Calculated properties

Experimentally, ZnS0.5Te0.5 (alloy) has a band gap of 2.36 eV. HSE predicts that ordered ZnS0.5Te0.5 [P3m1] has a calculated band gap of 1.27 eV.
Experimentally, bulk In0.5Ga0.5P (R3m) has a band gap of 1.8 eV (spontaneously ordered sample, approximate value). HSE06@PBE gives the (11-20) surface of CuPt-ordered In0.5Ga0.5P [R3m] (slab thickness = 8.0 Å) a calculated band gap of 1.96 eV.
HSE06@PBE predicts that the (010) surface of Be3Zn3S4Se2 [Cm] (slab thickness = 5.6 Å) has a calculated band gap of 3.34 eV.
GGA-PBEsol predicts that the (001) surface of IrCoGe2 [P21] (9.6 Å film) has a calculated band gap of 0.00 eV.
Measurements on bulk Si3N4 (amorphous) find a band gap of 4.8 eV (photoelectron spectroscopy). PBE0@PBE gives the (0001) surface of beta-silicon nitride (slab thickness = 7.3 Å) a calculated band gap of 4.01 eV.
In experiments on SiO2 (quartz, P3121), the band gap is 9.0 eV (approximate). MS2 gives alpha-cristobalite silica [P41212] a calculated band gap of 6.13 eV.
Experimentally, bulk BaCd2As2 (P-3m1) has a band gap of 0.73 eV (powder, photoluminescence). HSE06@PBE gives the (10-11) surface of CaAl2Si2-type BaCd2As2 (slab thickness = 13.9 Å) a calculated band gap of 0.92 eV.
GGA-PBE predicts that the (100) surface of CsPbBr3 (cesium lead bromide) [I4/mcm] (slab thickness = 11.9 Å) has a calculated band gap of 2.21 eV.
Experiment gives MgSiN2 (Pna21) a band gap of 5.6 eV (wurtzite-type superstructure, orthorhombic, powder, X-ray absorption and emission spectroscopy). PBE+D3 gives orthorhombic MgSiN2 [Pna21] a calculated band gap of 4.00 eV.
HSE06@PBE gives ordered SrZr0.5Hf0.5O3 [I4/m] a calculated band gap of 5.79 eV.
GGA-PBE gives a (0001) surface slab of GaP (gallium phosphide) (approx. thickness 13 Å, In instead of the outermost Ga) a calculated band gap of 0.00 eV.
HSE03 predicts that the (110) surface of TiSnS4 [Imma] (slab thickness = 7.5 Å) has a calculated band gap of 1.20 eV.
HSEsol predicts that KNaTe [F-43m] has a calculated band gap of 2.70 eV.
TPSS predicts that ordered In0.4Ga0.4Al0.2Sb [Cm] has a calculated band gap of 0.00 eV.
LDA gives LaYSe2 [P4/mmm] a calculated band gap of 0.00 eV.
Measurements on bulk BiSbSe2Te (phase not stated) find a band gap of 0.3 eV (single crystal, approximate, bulk gap of topological insulator). HSE gives a 2D sheet of BiSbSe2Te [R3m] (3L) a calculated band gap of 0.83 eV.
HSE06@PBE gives GeSiO4 [P21/c] a calculated band gap of 4.96 eV.
As measured, BaTiO3 (P4mm) has a band gap of 3.15 eV. revPBE gives orthorhombic barium titanate a calculated band gap of 2.45 eV.
LDA predicts that a (100) film of MgSn (about 11 Å thick (on the ordered crystal's own axes)) has a calculated band gap of 0.00 eV.
As measured, bulk GeS0.5Se0.5 (alloy, Pnma) has a band gap of 1.38 eV (polarised absorption and photoreflectance). LDA predicts that a 2D sheet of ordered GeS0.5Se0.5 [Pmc21] (4L) has a calculated band gap of 0.77 eV.
Measurements on bulk CdGeAs2 (I-42d) find a band gap of 0.53 eV (0 K). LDA predicts that the (110) surface of chalcopyrite cadmium germanium arsenide (slab thickness = 4.2 Å) has a calculated band gap of 1.01 eV.
RPBE predicts that the (101) surface of Ir2Cu [I4/mcm] (slab thickness = 7.1 Å) has a calculated band gap of 0.00 eV.
GGA-PBEsol predicts that the (100) surface of LaRh2B2C [I4/mmm] (slab thickness = 5.8 Å) has a calculated band gap of 0.00 eV.
When Al2O3 (C2/m) is measured, the band gap is 7.4 eV (θ). HSE06@PBE predicts that θ-alumina has a calculated band gap of 6.29 eV.